GaLu3O6 in Cm, monoclinic was studied in DFT-PBEsol, where its V/N equals 13 Å3/atom.

Within DFT (LDA), PbSnSeTe in R3m (at 3 GPa) is found to have a V/N of 27 Å3/atom.

Within DFT (LDA), Bi2Ge2Te5 in R3m, rhombohedral is found to have a V/N of 30 Å3/atom.

Within GFN1-xTB (tight binding), HfTi3O8 in P2/m (-1% biaxial strain in the (100) plane) is found to have a V/N of 10 Å3/atom.

Within SevenNet-l3i5 (machine-learned potential), CdO7V2Zn in C2, monoclinic is found to have a V/N of 14 Å3/atom.

Within PBEsol+D3, AlCu3In2O6 in C2/m, monoclinic (uniaxial strain ε = +1.5% along [001]) is found to have a V/N of 12 Å3/atom.

rock-salt GeSe in Fm-3m was studied in PET-OMat-S (machine-learned potential), where its V/N equals 23 Å3/atom. As measured, GeSe (Pnma) has a volume of 22.91 Å³/atom (diffraction).

KSc3VP4 in P-43m (-2.4% biaxial strain in the (001) plane) was studied in DFT (LDA), where its V/N equals 25 Å3/atom.

Al5Li13 in P-3m1, trigonal was studied in DFT (r2SCAN), where its V/N equals 17 Å3/atom.

Within DFT (LDA), Ag5Sn2Zr in Pmm2, orthorhombic (+1% isotropic strain within the (100) plane) is found to have a V/N of 19 Å3/atom.

Within DFT (r2SCAN), Al4AsGaP4 in R3m, rhombohedral (pressurized to 8 GPa) is found to have a V/N of 19 Å3/atom.

Ge2N4Si in R3m, rhombohedral was studied in SevenNet-0 (machine-learned potential), where its V/N equals 10 Å3/atom.

CaCdMg2S4 in Cm, monoclinic was studied in DFT-PBE, where its V/N equals 26 Å3/atom.

Within DFT (r2SCAN), MgO3Zn2 in P3m1, trigonal is found to have a V/N of 12 Å3/atom.

Within DFT-PBEsol, AlNiRu2 in Fm-3m, cubic (pressurized to 8 GPa) is found to have a V/N of 12 Å3/atom.

Within revPBE, TaNbC2 in P-6 is found to have a V/N of 12 Å3/atom.

Within DFT-PBEsol, PVO4 in Cmmm (-2.4% biaxial strain in the (001) plane) is found to have a V/N of 8 Å3/atom. In experiments on unstrained PVO4 (Cmcm), the volume is 10.65 Å³/atom (diffraction).

Within MACE-MPA-0 (machine-learned potential), AlAs2Ga2P in P3m1, trigonal (uniaxial strain ε = -1.2% along [0001]) is found to have a V/N of 22 Å3/atom.

Within MACE-MPA-0+D3(BJ) (machine-learned potential), La4Y2O9 in C2/m (-1.5% biaxial strain in the (100) plane) is found to have a V/N of 15 Å3/atom.

Within DFT-PBEsol, high-temperature tetragonal CuLa2O4 (uniaxial strain ε = +1% along [001]) is found to have a V/N of 13 Å3/atom. In the lab, unstrained CuLa2O4 (Cmce) shows a volume of 13.63 Å³/atom (diffraction).

O4TiZr in I-4m2, tetragonal (uniaxial strain ε = +2.4% along [110]) was studied in DFT (LDA), where its V/N equals 13 Å3/atom.

Within PET-OMat-S (machine-learned potential), HfO8Ti2W in Cmmm, orthorhombic (uniaxial strain ε = -1% along [100]) is found to have a V/N of 12 Å3/atom.

GeHf2O8Zr in P2/m, monoclinic (-0.5% isotropic strain within the (001) plane) was studied in MACE-MPA-0 (machine-learned potential), where its V/N equals 12 Å3/atom.

Within PET-OMat-S (machine-learned potential), AuIn3 in Pm-3n, cubic is found to have a V/N of 25 Å3/atom.